According to HSE06, Ba2Sc2S5 [Ima2] (on the lattice of Ba2Lu2S5) has a theoretical smallest direct gap of 2.570 eV. According to r²SCANh, K2SnSeTe [P21/m, no. 11] (+2.25% strain along the [010] axis, no transverse cell relaxation) has a theoretical smallest direct gap of 1.676 eV. At the GW (G0W0@r²SCAN) level, Ga4TaNb3O16 [C2, no. 5] (-3.6% strain along the [001] axis, no transverse cell relaxation) shows a theoretical smallest direct gap of 5.061 eV. According to r²SCANh, MgSnPAs [I212121, no. 24] has a theoretical smallest direct gap of 1.845 eV. At the TPSS level, CaSc2O4 [Fd-3m] shows a theoretical smallest direct gap of 4.188 eV. According to vdW-DF-cx, Cd2ZnSSe2 [Cmc21, no. 36] (under uniaxial strain of -2.4% in the [100] direction) has a theoretical smallest direct gap of 0.971 eV. At the HSE06+D3(BJ) level, β-V2O5 [P21/m] (+2% biaxial strain in the (001) plane) shows a theoretical smallest direct gap of 3.119 eV. Experimentally, unstrained V2O5 (Pmmn) has a smallest direct gap of 2.3 eV (powder, diffuse reflectance). According to HSE06, Sr4SbPBr2 [P21/m, no. 11] has a theoretical smallest direct gap of 1.593 eV. At the HSE12 level, SrCaTi4O10 [P1, no. 1] shows a theoretical smallest direct gap of 5.268 eV. According to r²SCAN, Cs4Ge2Cl4IBr3 [Amm2, no. 38] has a theoretical smallest direct gap of 1.857 eV. At the TASK level, C14H14N4O4 [P-1, no. 2] (pressurized to 4 GPa) shows a theoretical smallest direct gap of 1.928 eV. At the r²SCAN level, ZrMo2O8 (zirconium(IV) molybdate) [C2/m, no. 12] (+1.6% strain along the [001] axis, no transverse cell relaxation) shows a theoretical smallest direct gap of 3.459 eV. At the HSE06 level, Mg2BeCd3Te6 [P3m1, no. 156] (biaxial ε_∥ = -1%, (0001) plane) shows a theoretical smallest direct gap of 1.954 eV, a hole mass (harmonic mean over directions) of 0.346 m_e, an energy relative to the unstrained cell of 1.612 meV/atom and a mean in-plane stress, positive in tension of -0.726 GPa. According to HSE06+D3(BJ), CBr2OS [P21/c, no. 14] has a theoretical smallest direct gap of 3.845 eV, a hole mass (harmonic mean over directions) of 2.886 m_e, a shear modulus (Hill average) of 4.68 GPa, a Young's modulus (Hill average) of 11.80 GPa and a Poisson's ratio (Hill average) of 0.261. At the r²SCAN level, LaHfSbO6 [P312] (+0.5% biaxial strain in the (11-20) plane) shows a theoretical smallest direct gap of 4.114 eV. At the AM05 level, CsAlTe2 [Immm, no. 71] (pressurized to 8 GPa) shows a theoretical smallest direct gap of 1.551 eV.